DFT results

When the (010) facet of In₃PAsSb (space group Imm2, No. 44) (10.9 Å thick) is calculated with GGA-PBEsol, the electron affinity is 4.17 eV. When a 2D sheet of YCl₃ (space group C2/m, No. 12) (number of layers: 1) is calculated with PBE+D3(BJ), the electron affinity is 3.36 eV. We ran GGA-PBEsol on the (111) facet of cubic Mg₂Ge (18.4 Å thick) and found that its electron affinity is 2.98 eV. When the (010) facet of ordered Al₀.₂₅Ga₀.₇₅As (space group Cm, No. 8) (4.0 Å thick) is calculated with DFT-LDA, the electron affinity is 3.99 eV. When a 2D sheet of InSe (space group R3m, No. 160) (2-layer) is calculated with HSE06+D3(BJ), the electron affinity is 4.25 eV. Experimentally, InSe (layered, R3m) has an electron affinity of 4.45 eV (few layers). When a 2D sheet of GaSe (biaxially strained in-plane by -1%) is calculated with PBE+D3(BJ), the electron affinity is 3.46 eV. We ran r2SCAN meta-GGA on a 2D sheet of ordered ZrSe₁.₅S₀.₅ (space group Cm, No. 8) (2-layer) (remark: doubtful) and found that its electron affinity is 5.35 eV. We ran GGA-PBEsol on a sheet of BN (under +1.6% of biaxial strain in its plane) and found that its electron affinity is 1.42 eV. When the (112̄0) facet of InAlAsSb (space group R3m, No. 160) (6.5 Å thick) is calculated with HSEsol, the electron affinity is 4.66 eV. We ran GGA-PBEsol on the (11-20) surface of Pb2SSe (space group R-3m) (10.8 Å film) and found that its electron affinity is 4.43 eV. When the (112̄0) facet of Ga₂CS (space group R3m, No. 160) (8.8 Å thick) is calculated with GGA-PBE, the electron affinity is 4.28 eV. We ran GGA-PBE on the (11-20) surface of ScInN2 (space group P3m1) (3.5 Å film) and found that its electron affinity is 2.90 eV. We ran GGA-PBEsol on the (001) surface of MnWO4 (space group P2/c) (7.5 Å film) and found that its electron affinity is 4.55 eV. When the (11-20) surface of GaBP2 (space group R3m) (3.5 Å film) is calculated with DFT-LDA, the electron affinity is 4.36 eV. When the (112̄0) facet of In₂NAs (space group R3m, No. 160) (7.7 Å thick) is calculated with GGA-PBEsol, the electron affinity is 4.50 eV. We ran rev-vdW-DF2 on a sheet of InS (space group P63/mmc) (1 layer) and found that its electron affinity is 4.82 eV. We ran GGA-PBEsol on the (112̄0) facet of KSrCO₃F (space group P6̄m2, No. 187) (13.1 Å thick) and found that its electron affinity is 1.79 eV. We ran GGA-PBEsol on the (100) facet of PbSbS₂Br (space group C2/m, No. 12) (13.7 Å thick) and found that its electron affinity is 4.31 eV. When the (0001) facet of α-quartz GeO₂ (space group P3₂21, No. 154) (7.5 Å thick) is calculated with GGA-PBEsol, the electron affinity is 5.05 eV. We ran HSE06@PBE on the (112̄0) facet of ordered PbSe₀.₅Te₀.₅ (space group R3̄m, No. 166) (9.0 Å thick) and found that its electron affinity is 3.60 eV. When the (010) surface of LaSbO4 (space group Pbcn) (12.9 Å film) is calculated with PBE0@PBE, the electron affinity is 1.72 eV. We ran HSEsol on the (001) facet of β-TaNO (space group P2₁/c, No. 14) (10.1 Å thick) and found that its electron affinity is 4.90 eV. When a 2D sheet of ordered W₀.₅Mo₀.₅Te₂ (space group Pmma, No. 51) (2-layer) is calculated with rVV10, the electron affinity is 3.93 eV. We ran HSE06 hybrid DFT on the (110) facet of chalcopyrite AgGaSe₂ (space group I4̄2d, No. 122) (6.3 Å thick) and found that its electron affinity is 4.22 eV.